DFT results

Crystal  Symmetry  System  Functional  Remark  Result  measured
YTaN<sub>2</sub>O  P2<sub>1</sub>/c  -  HSE  -  computed smallest direct gap 3.002 eV  YTaN2O (alloy, Pnma): band gap 2.1 eV (diffuse reflectance)
Ca<sub>2</sub>CdTe<sub>3</sub>  Immm  on the lattice of Ca2MgTe3  r²SCAN  -  computed smallest direct gap 1.712 eV  -
C<sub>7</sub>H<sub>8</sub>N<sub>4</sub>O  P2<sub>1</sub>  -  rVV10  without LO-TO splitting  top optical phonon 3181 cm-1  -
AgAuZnSiS4  I-4  +2% biaxial strain in the (001) plane, other dimensions held  GGA-PBEsol  -  mean electron mass 0.13 m_e  -
HfZrRuNi  P4mm  -  DFT-LDA  -  density of states within about 0.2 eV of the Fermi level 0.765 states/eV per atom; mean Fermi velocity 3.729 10⁵ m/s  -
Hg<sub>4</sub>ZnSeTe<sub>4</sub>  R3m  -0.5% uniaxial strain along [0001]  PET-OMat-S (machine-learned potential)  -  volume 34.1 Å³/atom  -
Zn5CrNi2O8  P4/mmm  -  r²SCAN  -  net moment 0.45 μB/atom  -
Pb<sub>4</sub>CdTe<sub>5</sub>  I4/mmm  -  r²SCAN  -  median energy of the optical transitions 2.287 eV  -